Calculated properties

- OsTe3 (Pnnm), (103) face: r²SCAN+rVV10 work function 4.81 eV
- ScTaN2 (P63/mmc), (10-13) surface: DFT-r2SCAN work function 3.00 eV
- Al6TaHf (P4/mmm), (101) face: DFT-r2SCAN work function 4.32 eV
- Cd2Au2Cs (I4/mmm), (110) face: r²SCAN+rVV10 work function 3.28 eV
- half-Heusler BiNiZr, (110) face, ISPIN = 1: DFT-r2SCAN work function 4.06 eV
- RhZrY (Pnma), (001) face: DFT-PBEsol work function 3.03 eV
- Si11As7 (P2/m), (101) face: DFT-r2SCAN work function 5.00 eV
- NiCu3Be4 (I4/mmm), (114) surface, no spin: DFT-r2SCAN work function 5.12 eV
- Bi2Hg5 (R-3m), (11-23) face: r²SCAN+rVV10 work function 4.20 eV
- AlSc3B (Pm-3m), (110) face: DFT-r2SCAN work function 2.86 eV
- hexagonal VSi2, (0001) face: DFT-r2SCAN work function 4.05 eV; vs expt.: VSi2 (P6422): work function = 4.63 eV (photoemission in ultrahigh vacuum)
- Rb4O (I4/mmm), (213) face: r²SCAN+rVV10 work function 1.93 eV
- Ni13O14 (R-3), (2-1-13) face: DFT-r2SCAN work function 4.83 eV
- Ge5AsTe4 (I4/mmm), (103) face: r²SCAN+rVV10 work function 4.77 eV
- Ga2Cu2Co (I4/mmm), (105) face: DFT-r2SCAN work function 4.74 eV
- NbSe (R-3m), (01-12) face: DFT-r2SCAN work function 3.74 eV
- Ba3IrN3 (P63/m), (10-10) surface: DFT-r2SCAN work function 2.19 eV
- Ti3LaCa2N6 (Pmmn), (031) face: DFT-r2SCAN work function 2.32 eV
- FeMn4As4 (I4/m), (110) face: DFT-r2SCAN work function 4.64 eV
- BaAg8 (Cmcm), (011) surface: DFT-PBEsol work function 3.75 eV
- YB12 (Fm-3m), (110) face: DFT-r2SCAN work function 3.58 eV; vs expt.: YB12 (Fm-3m): work function = 4.59 eV (298 K)
- Hf2CN (Fd-3m), (100) face: DFT-r2SCAN work function 2.68 eV
- NiFeB2 (P2_1/m), (110) face: DFT-r2SCAN work function 5.27 eV
- β-V2N (P-31m), (21-31) surface: DFT-r2SCAN work function 3.80 eV